First-principles data

We ran PBE on HfTi2SiO8 (Pmmm) and found that its volume per atom is 11 Å3/atom.

We ran PBEsol on MnSnNP (P3m1, no. 156) and found that its E_form is 0.0 eV/atom.

We ran PET-OMat-S (machine-learned potential) on Hf3ScTi4Si8 (Pm, no. 6) (+1.6% biaxial strain in the (001) plane) and found that its volume per atom is 17 Å3/atom.

When Heusler TiFe2Sn (-1% biaxial strain in the (001) plane) is calculated with PBE, the volume per atom is 14 Å3/atom. In experiments on unstrained TiFe2Sn (Fm-3m), the volume is 13.96 Å³/atom (diffraction).

When Cd2Zn4S3Te3 (Cm, no. 8) (+2% biaxial strain in the (001) plane) is calculated with r²SCAN+D3(BJ)-ATM, the electron effective mass is 0.14 mₑ.

We ran PET-OMat-S (machine-learned potential) on Pb2ScVO6 (P4/mmm, no. 123) (remark: without LO-TO splitting) and found that its top zone-centre optical mode is 704 cm-1.

We ran rigid-ion Morse (force field) on TiSiO4 (Cc, no. 9) and found that its volume per atom is 20 Å3/atom.

We ran PBE on TiBiFe2O6 (R3, no. 146) and found that its average DOS within approximately ±0.2 eV of the Fermi level is 0.746 states/eV per atom, its spin polarisation of the electronic states near the Fermi level is 23.21 % and its maximum site-projected spin moment is 3.624 Bohr magnetons.

When NaLi5P2 (P3m1, no. 156) is calculated with PBEsol, the elastic modulus C33 is 63.81 GPa, the elastic modulus C44 is 21.69 GPa, the isotropic Poisson ratio (VRH) is 0.202, the longitudinal acoustic velocity (polycrystalline average) is 6.873 km s⁻¹, the S-wave velocity of the polycrystalline material is 4.199 km s⁻¹ and the Debye temperature derived from elastic moduli is 546.9 K.

When perovskite Ti3AlC is calculated with r2SCAN (remark: without LO-TO splitting), the top zone-centre optical mode is 694 cm-1.

We ran PBEsol on a 2D slab of HfSnS2Se2 and found that its work function φ is 6.1 eV.

When InAl2As3 (C222, no. 21) (-1.6% uniaxial strain along [010]) is calculated with LDA, the calculated minimum vertical band gap is 0.968 eV.

When PdAg3Cu2Sn2 (Pm) is calculated with PET-MAD-S 1.6 (machine-learned potential), the K_0 is 93 GPa.

When RbKH2 (P4/mmm, no. 123) is calculated with PBE, the ε(0) is 10.

We ran PBE0@PBE on Al5GaAs4Sb2 (P1, no. 1) (-1% biaxial strain in the (100) plane) and found that its calculated minimum vertical band gap is 2.186 eV.

When TiCo2Ga (P4/mmm) is calculated with MACE-MPA-0 (machine-learned potential), the K_0 is 173 GPa.